When a neutral interstitial hydrogen atom (H$_\text{i}$) in GaInS$_{2}$ (P$\bar{6}$m2) (32-atom supercell, elemental reference states) is calculated with MACE-MPA-0+D3(BJ) (machine-learned potential), the defect formation energy is 0.40 eV. We ran PET-MAD-S 1.6+D3(BJ) (machine-learned potential) on Al$_{4}$N$_{3}$F$_{3}$ (C2) and found that its energy of formation is -2.22 eV per atom. We ran DFT-LDA on Ag (Fm$\bar{3}$m) and found that its volume is 16.0 Å³ per atom. In experiments on Ag (Fm-3m), the volume is 16.87 Å³/atom (diffraction). We ran DFT-LDA on the (11$\bar{2}$0) face of KBrF$_{6}$ (R$\bar{3}$) (t$_{film}$ = 11.3 Å) (remark: doubtful: it includes the strain energy of another functional's geometry) and found that its surface energy is 0.18 J/m². We ran DFT (PBEsol) on the (100) surface of Co2NiSi6 (I4/mmm) (5.7 Å film) and found that its work function is 5.05 eV. We ran DFT (PBEsol) on the (001) surface of rock-salt HfN (Fm-3m) (13.6 Å film) and found that its surface energy is 1.71 J/m². When the (001) surface of RuNiGe2 (P21) (4.7 Å film) is calculated with revPBE, the work function is 4.38 eV. We ran r2SCAN+D3(BJ) on a neutral interstitial hydrogen atom (H$_\text{i}$) in ZnSe (I$\bar{4}$m2) (32-atom supercell at +1.2% equibiaxial strain parallel to (001), Se-rich growth conditions) (remark: doubtful: it includes the strain energy of another functional's geometry) and found that its defect formation energy is 2.34 eV. We ran DFT (PBE) on the (010) face of GeSe$_{2}$ (Fdd2) (t$_{film}$ = 16.1 Å) and found that its surface energy is 0.18 J/m². When aluminum at the silicon position (AlSi) in Zr$_{2}$Si (I4/mcm) (on 1 of 8 sublattice sites) is calculated with DFT (PBE), the density of states within about 0.4 eV of the Fermi level is 0.615 states/eV per atom. We ran r2SCAN meta-GGA on Ga$_{4}$Sb$_{2}$AsP (P$\bar{4}$2m) and found that its energy of formation is -0.30 eV per atom. When NbVC$_{2}$ (R$\bar{3}$m) is calculated with DFT (PBE), the lattice constant a is 3.075 Å, the lattice constant c is 14.89 Å, the density is 6.858 g/cm³, the mean distance to the nearest neighbour is 2.147 Å and the shortest distance between two atoms is 2.128 Å.